Formula, Space group, System, Functional, Remark, Result, expt.
Pd5 Ta1, No. 65, -, r2SCAN, -, atomic volume 15.2 Å^3/atom, -
stannite copper manganese tin sulfide, -, under biaxial strain of +0.5% in the (110) plane, PBEsol, -, mean density of states in a window of roughly ±0.2 eV centred on E_F 0.161 states/eV per atom; electron spin polarization in an energy window around E_F 26.49 %; highest spin moment of any atom 3.935 Bohr magnetons; elastic strain energy 0.370 meV per atom; mean in-plane normal stress in the tension-positive convention 0.609 GPa, "unstrained Cu2MnSnS4 (I-42m): ordered moment 4.28 μB (single crystal, for Mn, 2 K, single-crystal neutron diffraction)"
LaCo4Al, Cmmm, -, HSE06, -, net magnetization 1.27 Bohr magnetons per atom, -
CdGaAsS, R3m, +1% biaxial strain in the (0001) plane, r2SCAN, -, atomic volume 24.3 Å^3/atom, -
Ba2Al2O5, I-42m, -, HLE16, -, average high-frequency dielectric constant 3.213; static refractive index n(0) averaged over directions 1.793; birefringence Δn (n_e − n_o) 0.002, -
Ag2 Br6 Te1, No. 148, -, rVV10, -, bulk modulus 22 GPa, -
orthorhombic platinum silicide, -, under biaxial strain of +3% in the (100) plane, HISS, without LO-TO splitting, top zone-centre optical mode 406 cm⁻¹, -
P1 Pd1 Ru1, No. 216, -, r2SCAN, -, cell parameter a 5.562 angstrom; mass per unit volume 9.207 g/cm^3; mean nearest-neighbor separation 2.408 angstrom, -
sulvanite-type copper vanadium telluride, No. 215, -, PBEsol, -, polycrystalline longitudinal sound velocity 3.115 km s⁻¹; aggregate shear-wave velocity V_S 1.786 km s⁻¹; Debye temperature from elastic constants 203.6 K, -
S3 Se1 Sn1 V1, No. 156, -, LDA, -, mean density of states in a window of roughly ±0.2 eV centred on E_F 0.547 states/eV per atom; highest spin moment of any atom 0.000 Bohr magnetons, -
Bi4 Br3 Cl1 Se4, No. 8, -, r²SCAN+D3(BJ), -, lowest zone-centre optic mode frequency (negative when imaginary) 18.28 cm⁻¹, -
Al1 Cl7 Se1, No. 1, pressure: 6 GPa, rVV10, -, atomic volume 21.6 Å^3/atom, Al1 Cl7 Se1 (P1) at ambient pressure: volume 28.02 Å³/atom (diffraction)
Hf1 N6 V1 Zr4, No. 156, -, HSE06, not the ground state; doubtful, computed band gap E_g 0.00 eV, -
PtCo2Al, I-4m2, -, PBEsol, -, bulk modulus 213 GPa, -
Cs2 O2 S2 W1, No. 15, -, PBEsol, -, computed minimum direct band gap 2.856 eV, -
Cd1 Mg1 Te5 Zn3, No. 160, -, PET-OMat-S+D3(BJ) (machine-learned potential), -, lowest zone-centre optic mode frequency (negative when imaginary) 21.40 cm⁻¹; mean phonon thermal conductivity κ_ph at a temperature of 300 K 3.558 W m⁻¹ K⁻¹; phonon thermal conductivity κ_ph in the plane normal to c at 300 K 4.167 W m⁻¹ K⁻¹; c-axis lattice thermal conductivity at 300 K 2.340 W m⁻¹ K⁻¹; average lattice thermal conductivity of the isotopically pure crystal at 300 K 3.637 W m⁻¹ K⁻¹, -
Br1 Cl7 Mo2 O2, No. 1, -, HSE06+D3(BJ), -, E_form -1.11 eV atom⁻¹, -
Ge1 Li2 Ra1 Se4, No. 121, -, HSE06, -, E_form -1.26 eV atom⁻¹, -
Mg2 O5 Zn3, No. 119, under biaxial strain of -2% in the (001) plane, HSE06+BSE, -, ground-state direct-exciton binding energy 0.485 eV; spectral position of the lowest-energy bright exciton 2.616 eV; RI at 589 nm (incl. excitons) 2.055, -
magnesium metavanadate, No. 12, -, r2SCAN, -, static refractive index n(0) averaged over directions 1.971, -
Hf1 S6 Sn3 Te2, No. 156, -, r²SCAN+D3(BJ)+SOC, -, atomic volume 24.9 Å^3/atom, -
Pt2 Ti1, No. 139, -, MS-B86bl, -, E_form -0.87 eV atom⁻¹, -
cadmium tin nitride, No. 166, -, r2SCAN, -, atomic volume 12.7 Å^3/atom, -
Al2 S1 Se3 Sn2, No. 42, -, r2SCAN, -, mean density of states in a window of roughly ±0.2 eV centred on E_F 0.258 states/eV per atom, -
Zr3Ti3Ga2P, P-62m, -, PET-OMat-S (machine-learned potential), -, bulk modulus 120 GPa, -
Al2 Ga1 N4 Sc1, No. 65, -, HLE17, -, CBM effective mass 0.66 m_0, -
Cs3KCu3Ag, Pmm2, -, PBEsol, -, atomic volume 35.8 Å^3/atom, -
Au9 Ni1 Pt2, No. 12, under biaxial strain of -1.5% in the (001) plane, HSE06, -, atomic volume 16.4 Å^3/atom, -
XA-type Fe₂CoSi, -, under biaxial strain of -0.75% in the (001) plane, LDA, -, atomic volume 10.3 Å^3/atom, -
Ga2 In1 La1 Pd1, No. 119, -, SevenNet-l3i5 (machine-learned potential), -, G_H 23.68 GPa; VRH-averaged elastic modulus E 64.75 GPa; elastic tensor component C11 105.1 GPa; elastic tensor component C12 62.44 GPa; elastic tensor component C13 68.93 GPa; elastic tensor component C33 126.5 GPa, -
Rb1 S2 Y1, No. 194, -, HSE06, -, computed minimum direct band gap 4.071 eV, -
Hg2Zn3STe4, R3m, -, HISS, -, atomic volume 29.0 Å^3/atom, -